First-principles data

Calculations on Hf3ZrO8 (space group P1) with G0W0 from r2SCAN yield a calculated G₀W₀ quasiparticle band gap of 6.22 eV. With G0W0 from r2SCAN, we obtain for zinc perrhenate (ZnRe2O8) (space group P-3m1) a calculated G₀W₀ quasiparticle band gap of 6.85 eV. Calculations on Pb3TiO6 (space group C2/m) with G0W0 from r2SCAN yield a calculated G₀W₀ quasiparticle band gap of 2.25 eV. With G0W0 from r2SCAN, we obtain for orthorhombic MgGeN2 (space group Pna21) (against: GaN) a calculated G₀W₀ quasiparticle band gap of 4.63 eV. In the lab, MgGeN2 (Pna21) shows a band gap of 4.28 eV (film, optical transmittance). With G0W0 from r2SCAN, we obtain for BeCdSi2P4 (space group I-4) a calculated G₀W₀ quasiparticle band gap of 2.24 eV. Calculations on Ca2Cl3F (space group Ibam) with G0W0 from r2SCAN yield a calculated G₀W₀ quasiparticle band gap of 8.13 eV. Calculations on Sc2OSe2 (space group C2/m) with G0W0 from r2SCAN yield a calculated G₀W₀ quasiparticle band gap of 2.54 eV. With G0W0 from r2SCAN, we obtain for KZn4As2P (space group P4/mmm) a calculated G₀W₀ quasiparticle band gap of 0.81 eV. With G0W0 from r2SCAN, we obtain for In4Sn3O12 (space group P-1) a calculated G₀W₀ quasiparticle band gap of 3.14 eV. Experimentally, In4Sn3O12 (phase not stated) has an optical gap of 3.5 eV (film, 1e+21 carriers per cm³, 298 K, rough value, sputtered at room temperature, degenerate n-type, optical transmission). With G0W0 from r2SCAN, we obtain for TlLaTe4 (space group P4/nbm) (atoms: as cut) a calculated G₀W₀ quasiparticle band gap of 0.87 eV. With G0W0 from r2SCAN, we obtain for MgZn2Te3 (space group Cc) a calculated G₀W₀ quasiparticle band gap of 3.00 eV. With G0W0 from r2SCAN, we obtain for CdIn2GeN4 (space group I-42m) a calculated G₀W₀ quasiparticle band gap of 1.08 eV. With G0W0 from r2SCAN, we obtain for K3SbS3 (space group P213) a calculated G₀W₀ quasiparticle band gap of 4.52 eV. Calculations on LuInO3 (space group P63cm) with G0W0 from r2SCAN yield a calculated G₀W₀ quasiparticle band gap of 3.79 eV. Calculations on Pb3TiO5 (space group P21) with G0W0 from r2SCAN yield a calculated G₀W₀ quasiparticle band gap of 3.95 eV. With G0W0 from r2SCAN, we obtain for KBaVO4 (space group Pnma) a calculated G₀W₀ quasiparticle band gap of 6.68 eV. Calculations on AsS2 (space group C2) with G0W0 from r2SCAN yield a calculated G₀W₀ quasiparticle band gap of 2.36 eV. Calculations on Zr3GeO8 (space group I-42m) with G0W0 from r2SCAN yield a calculated G₀W₀ quasiparticle band gap of 6.15 eV. With G0W0 from r2SCAN, we obtain for CsCd(NO3)Cl2 (space group P63/mmc) a calculated G₀W₀ quasiparticle band gap of 7.37 eV. With G0W0 from r2SCAN, we obtain for Ba4SnS5 (space group I4) a calculated G₀W₀ quasiparticle band gap of 3.13 eV. With G0W0 from r2SCAN, we obtain for PbTi2O6 (space group Pbcn) a calculated G₀W₀ quasiparticle band gap of 3.29 eV. Calculations on Nb9O21(AsO4) (space group C2) with G0W0 from r2SCAN yield a calculated G₀W₀ quasiparticle band gap of 4.03 eV. Calculations on dolomite-type SrSn(BO3)2 with G0W0 from r2SCAN yield a calculated G₀W₀ quasiparticle band gap of 7.00 eV. With G0W0 from r2SCAN, we obtain for LiC5O4NH8 (space group P1) a calculated G₀W₀ quasiparticle band gap of 8.85 eV.